Fe2AlGe [Fm-3m, No. 225] | r2SCAN | net spin moment 0.00 Bohr magnetons per atom
CaCN2 [R-3m] | AFQMC on cohesion (against r²SCAN) | AFQMC correction to E_coh -0.13 eV/atom
Ra2GeS4 [Pnma], (210) surface | r²SCAN+rVV10 | surface energy 0.51 J m⁻²
Nb3Rh [Pm-3n] | r2SCAN | volume 17.1 Å3/atom; vs experimental value: volume 16.73 Å³/atom (diffraction)
Ag2BeSiTe4 [I-4] | r2SCAN | mass per unit volume 5.64 g cm⁻³ | energy relative to competing phases -1 meV atom⁻¹ | energy of cohesion 3.11 eV/atom
Sc3Au5 [P4/mmm] | r2SCAN | net spin moment 0.00 Bohr magnetons per atom
MnCuGa [P63/mmc], (10-12) surface | r2SCAN | E_vac − EF 4.43 eV
Bi6NbO12 [R-3, No. 148] | r2SCAN | volume 15.3 Å3/atom
Ca3SnSe4 [P4/mmm, No. 123] | r²SCAN+rVV10 | net spin moment 0.00 Bohr magnetons per atom
Lu3Ni6Si2 [Im-3m] | r2SCAN | ΔHf -0.69 eV/atom
SrBr2 [Pnma, No. 62] | r2SCAN | ΔHf -2.42 eV/atom; vs experimental value: SrBr2 (P4/n): formation enthalpy -2.47 eV/atom (298 K)
MgNi2P [Pnma, No. 62] | PBEsol+DMFT at 600 K with a fixed double counting | share of the density of states projected onto magnetic ions at the poorer gap edge in dynamical mean-field theory (0 if there is no gap or a wide band sets it) 0.00 %